CdMnP [P4/nmm, no. 129] was studied in SOGGA, where its V/N equals 14.5 A^3/atom.
SrNb2Pt2 [I4/mmm, no. 139] was studied in DFT-PBEsol, where its V/N equals 21.2 A^3/atom.
Within DFT-PBEsol, anatase TiO2 [I41/amd] (+2% biaxial strain in the (100) plane) is found to have a V/N of 11.6 A^3/atom. As measured, unstrained TiO2 (I41/amd) has a volume of 11.37 Å³/atom (298 K, diffraction).
Within DFT (LDA), TiOsIrIn [F-43m, no. 216] is found to have a V/N of 15.0 A^3/atom.